First-principles data

## Si1 Sn7 (P-43m)
LDA results
remark: doubtful
density of states N(E) averaged over approximately E_F ± 0.2 eV: 0.048 states/eV per atom

## Zr2MnCoSe2 (R3m)
MACE-MPA-0 (machine-learned potential) results
E_f: -0.45 eV/atom

## TaC (tantalum carbide) (P6₃/mmc), atoms initially in the NiAs-type arrangement
r2SCAN+rVV10 results
density of states N(E) averaged over approximately E_F ± 0.2 eV: 0.354 states/eV per atom
⟨v_F⟩: 5.243 10⁵ m/s
G_H: 191.9 GPa
Young's modulus E in the Hill approximation: 478.6 GPa
relative energy (rocksalt phase = 0): 358.4 meV/atom
expt.: TaC (Fm-3m): shear modulus 221 GPa, Young's modulus 560 GPa

## Hf2 O8 Pb1 Si1 (I-4m2)
mBJ results
CBM effective mass: 0.87 mₑ

## K1 Na1 O1 (F-43m), P = 15 GPa
r2SCAN results
cell volume per atom: 14.4 Å³/atom

## Mg1 O2 Zn1 (P4/mmm), uniaxial strain ∥ [100]: +2%, transverse dimensions constant
PBE results
remark: doubtful
hole conductivity effective mass (directional harmonic mean): 0.744 mₑ

## La1 O6 S1 Ti1 (P312)
PBEsol results
remark: doubtful: it includes the strain energy of another functional's geometry
E_f: -2.28 eV/atom

## rutile GeO2 (P42/mnm)
r2SCAN results
G_H: 150.5 GPa
Young's modulus E in the Hill approximation: 380.9 GPa
c11: 345.3 GPa
c12: 209.4 GPa
c13: 193.2 GPa
expt.: shear modulus 150.8 GPa (rutile structure, 298 K, isotropic average), Young's modulus 378 GPa (tetragonal), C11 337.2 GPa (rutile structure, 298 K), C12 188.2 GPa (rutile structure, 298 K), C13 187.4 GPa (single crystal, ultrasonics)

## low quartz (silica), +1.5% strain applied along the [0001] axis
PBEsol results
lowest zone-center optical phonon frequency (negative if imaginary): 117.2 1/cm
mean clamped-ion dielectric constant: 2.466
expt.: unstrained SiO2 (α-quartz, P3121): electronic permittivity 2.4

## ZrSi (zirconium monosilicide) (Fm-3m)
PBE results
density of states N(E) averaged over approximately E_F ± 0.2 eV: 0.250 states/eV per atom
⟨v_F⟩: 4.397 10⁵ m/s
G_H: 46.13 GPa
Young's modulus E in the Hill approximation: 121.9 GPa
c11: 267.1 GPa
c12: 37.10 GPa

## CdS (cadmium sulphide) (P6₃mc)
CHGNet 0.3.0 (machine-learned potential) results
remark: without LO-TO splitting
maximum zone-center phonon frequency (no LO-TO splitting): 238 1/cm
expt.: CdS (F-43m): highest zone-centre phonon 246 cm⁻¹ (film, 4.1 nm, 100 K, in situ resonant Raman)

## Mn3 Sn1 (I4/mmm), biaxial ε_∥ = +3.6%, (001) plane
PBEsol results
cell length a: 4.002 Å
lattice parameter c: 7.024 Å
ρ_calc: 8.370 g/cm³
average nearest-neighbour interatomic distance: 2.662 Å
shortest Sn–X distance (X in the first shell): 2.662 Å
maximum distance from Sn to its first-shell neighbors: 2.830 Å